Pd8PtBa3 (R-3m, rhombohedral) by PBEsol -> volume per atom 19.6 Å³/atom
Nb2TaSiGe (Cmmm, orthorhombic), 2:2 superlattice by PBEsol -> volume per atom 15.9 Å³/atom
PbPtPdYb (P4/mmm, tetragonal), 2:2 superlattice by MACE-MPA-0 (machine-learned potential) -> volume per atom 20.4 Å³/atom
NiPt2Ta (I4/mmm, tetragonal) by WC -> volume per atom 14.4 Å³/atom
ZnAuY2 (Pmma, orthorhombic) by r²SCAN -> volume per atom 22.8 Å³/atom
Cd2Co2AuRhTa2 (P-4m2, tetragonal), 1:1 superlattice by WC -> volume per atom 15.2 Å³/atom
PtNiMo2 (Pmm2, orthorhombic), 1:1 superlattice by EAM (force field) -> volume per atom 14.8 Å³/atom
CaSrO2 (R-3m, rhombohedral), 2:2 superlattice by PBEsol -> volume per atom 15.2 Å³/atom
Ir2YLaAs2 (Imm2, orthorhombic), 1:1 superlattice by PET-MAD-S 1.6 (machine-learned potential) -> volume per atom 21.2 Å³/atom
LaTiGe (P4/nmm) by PBEsol -> volume per atom 22.3 Å³/atom
NiMnCo2Fe4 (Pmmm, orthorhombic), 1:1 superlattice by LDA (remark: doubtful) -> volume per atom 10.0 Å³/atom
chalcopyrite-type zinc tin antimonide by HSE06 -> volume per atom 31.7 Å³/atom
AgAu4La (F-43m, cubic) by HSE06 -> volume per atom 20.6 Å³/atom
rutile germanium dioxide (P42/mnm, tetragonal) by rigid-ion Morse (force field) -> volume per atom 9.4 Å³/atom; vs expt.: volume 9.23 Å³/atom (diffraction)
Cd2Zn2SSeTe2 (P-4, tetragonal), 2:2 superlattice by PBEsol -> volume per atom 26.8 Å³/atom
AgCuCaSr3Sb2 (Pm, monoclinic), 2:2 superlattice by r²SCAN -> volume per atom 29.6 Å³/atom